[LDA] WCoPt (Imm2), +2% strain applied along the [010] axis: cell volume per atom = 13.3 A^3/atom
[LDA] CdPbPAs (I212121): cell volume per atom = 27.1 A^3/atom
[r2SCAN] AgF2 (P21/c), +1% biaxial strain in the (001) plane: cell volume per atom = 14.6 A^3/atom [observed: unstrained AgF2 (Pbca): volume 13.80 Å³/atom (diffraction)]
[LDA] AsAt3 (R-3), at 1.5 GPa: cell volume per atom = 35.4 A^3/atom
[AM05] NiCuSn4 (P4/mmm): cell volume per atom = 20.8 A^3/atom
[r2SCAN] HgMn3Se3Te (P3m1) (remark: not the ground state): cell volume per atom = 28.1 A^3/atom
[vdW-DF3-opt1] L12 ZrAl3 (Pm-3m), at 12 GPa: cell volume per atom = 15.4 A^3/atom [observed: ZrAl3 (I4/mmm) at ambient pressure: volume 17.26 Å³/atom (diffraction)]
[PBEsol] Sr6Ag3Al2Sn (C2): cell volume per atom = 31.7 A^3/atom
[PET-OMat-S+D3(BJ) (machine-learned potential)] Mg3ZnO4 (Pmmm): cell volume per atom = 9.5 A^3/atom
[HSE06] Ru2GeGa (P4/mmm): cell volume per atom = 13.4 A^3/atom
[rVV10] TiPtSSe3 (Pm), (100) biaxial strain, ε = +0.75%: cell volume per atom = 21.8 A^3/atom
[r²SCAN+D3(BJ)] KGeO6I (P312), +1.2% uniaxial strain along [1-100]: cell volume per atom = 14.5 A^3/atom